Calculated properties

1. CaTiO3 perovskite with 2 Y on Ti sites and 1 oxygen vacancy per 8 f.u., stress-free P1 cell, most stable ordering found, pseudocubic frame with a ≤ b ≤ c: DFT-LDA (remark: the same calculation in PBEsol on the r2SCAN+rVV10 structure missed its lab check) optical permittivity along a 5.07, optical permittivity along b 5.11, optical permittivity along c 4.84
2. gas-phase reaction Ru(EtCp)(dmpd) + Si(NH2)4 → Ru(NHSi(NH2)3)(EtCp) + Hdmpd, second reactant: a molecular model of an amino group; surface modeled: silicon nitride; Hdmpd: 2,4-dimethyl-1,3-pentadiene, dmpd: 2,4-dimethylpentadienyl: PW6B95-D3(BJ)//ωB97X-D3(BJ) (remark: not checked against measurements; the new group bends back onto the metal, which a surface may not allow) reaction enthalpy at 298 K 119.9 kJ/mol
3. gas-phase dissociative electron attachment e⁻ + Ti(iPr)(OMe)3 → Ti(iPr)(OMe)2 + OCH3⁻: ωB97M-V//ωB97X-D3(BJ) (remark: not checked against measurements) thermochemical threshold energy at 0 K 2.84 eV
4. β-phase Si3N4 (0001) surface functionalized with NH2 at 6.0 groups/nm² and NH at 6.0 groups/nm², etch step (*N)2(*NH)Si(OH) + HCl(g) → (*N)2(*NH)SiCl + H2O(g) (HCl replacing OH), computational cell spanning 1.50 nm² in the surface plane: r²SCAN+rVV10 highest occupied level of the slab (after the step, with any gaseous product gone, relative to vacuum) -4.51 eV, lowest unoccupied level of the slab (after the step, with any gaseous product gone, relative to vacuum) -0.60 eV, change in the cell's outward dipole (after the step, with any gaseous product gone, from the surface before the step) -0.02 e Å
5. hydrogen loss from adsorbed CHCHCHCHC (CHCHCHCHC* → CCHCHCHC* + H*) on the Ni/Si-terminated NiSi(010) slab with bulk axes b < a < c: RPBE//rev-vdW-DF2 (remark: not checked against measurements; the surface itself rearranges) reaction energy (each species adsorbed separately) 0.84 eV
6. Si (Fd-3m, cubic), ordered alloy with Te on 1 of 16 Si sites, neutral Si15Te supercell, space group F-43m, (111)[11-2] shear, all other stress components relaxed: r2SCAN meta-GGA strain energy (at 1.4% shear strain) 0.4 meV/atom, strain energy (at 3.5% shear strain) 2.6 meV/atom, strain energy (at 7% shear strain) 9.4 meV/atom, strain energy (at 8.8% shear strain) 14.0 meV/atom, strain energy (at 10.5% shear strain) 19.4 meV/atom, strain energy (at 14% shear strain) 32.5 meV/atom
7. wurtzite AlN (P63mc), B on Al's site, neutral, 1e20 defects/cm³: r²SCAN + T-matrix and Boltzmann transport (remark: this method missed its lab check) mean phonon-defect scattering rate from the force-constant change alone (2 THz) 0.038 ns⁻¹, mean phonon-defect scattering rate from the force-constant change alone (3 THz) 0.27 ns⁻¹, mean phonon-defect scattering rate from the force-constant change alone (4 THz) 1.1 ns⁻¹, mean phonon-defect scattering rate from the force-constant change alone (6 THz) 8.7 ns⁻¹, mean phonon-defect scattering rate from the force-constant change alone (8 THz) 49 ns⁻¹, mean phonon-defect scattering rate from the force-constant change alone (12 THz) 52 ns⁻¹
8. elementary step SiH2Cl2* → SiH2Cl* + Cl* over Co/Si-terminated CoSi(100) with 20.5 Co adatoms per nm², 1.17 nm² of surface per periodic cell: rev-vdW-DF2 (remark: the saddle is mainly another motion than the bond's breaking; further bonds break past the saddle) Cl-Si distance in the transition state (breaking bond) 2.09 Å, magnitude of the transition state's imaginary frequency (rigid slab) 23 cm-1, net Bader charge on the adsorbate in the transition state -0.04 e, zero-point correction to the forward barrier -0.02 eV
9. SiHN(C(CH3)(NCH(CH3)2))(CH(CH3)2)* → iPr-amd* + SiH* on the Si-terminated NiSi2(111) surface, iPr-amd: N,N'-diisopropylacetamidinate: rev-vdW-DF2 (remark: not checked against measurements) reaction energy (each species adsorbed separately) -0.08 eV
10. gaseous GeMe(OH)2⁺, singlet, cation of: dihydroxo(methyl)germanium: ωB97X-D3(BJ) Hirshfeld charge on the Ge atom 0.85 e, Hirshfeld charge on the methyl ligand 0.19 e, Hirshfeld charge on each hydroxo ligand -0.01 e
11. O vacancy in the vicinity of the a-Al2O3/a-HfO2 interface, 0.1 Å into the amorphous Al2O3 from interface 1, total charge +1, reaction: H in the O vacancy → the vacancy + H on a nearby anion: HISS + transition-state theory with a kT/h prefactor (remark: one path at one site in one model; not checked against measurements) log10 of the zero-point-corrected forward rate per second (at 125 °C) -15.3, log10 of the zero-point-corrected forward rate per second (at 400 °C) -3.5
12. amorphous WO3 with an OH density of 4.1 nm⁻², as a model of native W oxide, Mo(CO)6 adsorbed, surface cell area 1.46 nm², p = 10 Pa: transition-state theory on optB88-vdW//r²SCAN+rVV10 (remark: not checked against measurements; one patch of a glass that a learned potential made) log10 of the equilibrium fractional coverage by the intact molecule, ignoring reactions (250 °C) -6.8
13. Ca–In pair (neutral atoms, isolated), lowest electronic state found, head-on collision, vs. center-of-mass energy: scalar-relativistic MP2 (remark: not checked against measurements) distance of closest approach (at 1000 eV) 0.600 Å, distance of closest approach (at 3000 eV) 0.4084 Å
14. dissociation of adsorbed BHBr into adsorbed BBr and H on Mo(110): harmonic transition-state theory on rev-vdW-DF2 (remark: this method missed its lab check on barriers) log10 of the forward rate constant in s⁻¹ (200 °C) 10.1, log10 of the forward rate constant in s⁻¹ (300 °C) 10.6, log10 of the forward rate constant in s⁻¹ (400 °C) 11.0, log10 of the backward rate constant in s⁻¹ (300 °C, per site at unit coverages) 9.9
15. hydroxylated α-cristobalite SiO2(101) with 4.9 single silanols per nm², reaction O-TaCl4* + BEt3 → O-TaEtCl3* + BEt2Cl (ligand swap with a co-reactant; following O-H* + TaCl5 → O-TaCl4* + HCl; the grafted Ta is bonded to one O and one OH of the surface), cell cross-section 1.63 nm² parallel to the surface: ωB97M-V//r²SCAN+rVV10 (remark: not checked against measurements) adsorption energy before reaction (negative if bound) -0.65 eV, reaction energy (from the separated reactants to the separated products) 0.54 eV, reaction energy (from the separated reactants to the separated products, at the best site found) 0.29 eV, reaction energy (from the separated reactants to the adsorbed products, before desorption) 0.00 eV, desorption energy of the gaseous product 0.54 eV
16. (201) IrSi surface (Pnma, orthorhombic), outer planes as cut: Ir/IrSi/IrSi/Ir at depths of 0.0/0.2/1.2/1.5 Å, axes: 5.6 × 3.3 × 6.3 Å: RPBE//rev-vdW-DF2 (remark: not checked against measurements) work function 4.47 eV [lab value: IrSi (Pnma): work function = 5.08 eV (photoemission in UHV)]
17. a Ge dangling bond (backed by two Si and one Ge) near the interface of SiO2 on relaxed Si0.75Ge0.25(001), 1.4 Å into the Si0.75Ge0.25 from interface 1, total charge 0, reaction: Ge• + H2 → Ge-H + H: RPBE (remark: one path at one site in one model; the released atom ends up bonded, not free; the reactants have a lower arrangement; the same calculation in HSE06 missed its lab check) energy of the initial state relative to the neutral dangling bond alone and H2 in the gas 0.65 eV
18. HfO2 (Pca2_1, orthorhombic), oxygen-site vacancy neighboring an oxygen-site vacancy, charge -1, spin 1/2, on the O site with 4 Hf at a mean 2.18 Å and the O site with 4 Hf at a mean 2.18 Å, about C1 symmetry, nucleus: Hf with 5 O at 2.10 to 2.23 Å, with the most spin: PBEsol on HSE06 geometries (remark: this charge is never the stable one; the electron may be partly the host's own) net spin on the atom (in its Voronoi cell) 0.235 electrons
19. an O vacancy holding two H in amorphous Ga-Zn oxide (Ga:Zn = 1:2): HISS (remark: a learned potential made the glass; not checked against measurements) standard deviation over sites of the reaction energy per H of filling the vacancy from H2 gas (charge 0 when empty and 0 when filled, Fermi level at the conduction band minimum) 0.28 eV, standard deviation over sites of the reaction energy per H of filling the vacancy from H2 gas (charge +2 when empty and 0 when filled, Fermi level at the conduction band minimum) 0.40 eV
20. free-standing (010) slab of nonpolar orthorhombic (Pbcn) Hf0.5Zr0.5O2 with 6 cation layers, 1 H2O adsorbed on each side of the slab per 26 Å² cell, Hf and Zr on alternating planes, indexed to a 4.9 × 5.7 × 5.2 Å bulk cell: one-shot HSE06 on r²SCAN+rVV10 orbitals and geometries (remark: not checked against measurements) energy of the crystal that it was cut from relative to the bulk monoclinic (P21/c) phase 82.2 meV per cation
21. amorphous TiO2 surface bearing 4.1 OH groups per nm², (1-ethyl-1,4-cyclohexadiene)(ethylbenzene)ruthenium adsorbed, cell footprint 1.46 nm²: r²SCAN+rVV10 (remark: crowded by its periodic images; one patch of a glass that a learned potential made) shortest distance from the molecule's Ru to the surface's H 2.51 Å, elongation of the molecule's most stretched Ru-C bond on adsorption 3 %, net Bader charge of the adsorbed molecule 0.13 e
22. (21-30)-plane 180° domain wall of wz-ZnO, IDB* model, kink interval 2½ cells, step mechanism: kink motion, biaxial strain (in the plane perpendicular to the polarization axis): -3%: r²SCAN+rVV10 (remark: this method missed its lab check) expansion across the wall 10 pm
23. wurtzite AlN with 33.3% La on the cation sublattice, (0001) film, in-plane biaxial strain -3%, a single quasi-random Al32La16N48 configuration: r²SCAN+rVV10 (remark: not checked against measurements) lattice constant a 3.276 Å, lattice constant c 5.544 Å
24. SrPtSb (P-6m2), r2SCAN structure: r²SCAN + Boltzmann transport with a constant mean free path (remark: this method missed its lab check; without dispersion, so weakly bound layers or chains may lie too far apart; so anisotropic that a polycrystal's value can lie far from the mean) apparent carrier density from the size of the mean Hall coefficient at 295 K 1.64 ×10²² cm⁻³, Hall mobility at 295 K per nm of mean free path 2.33 cm²/(V s)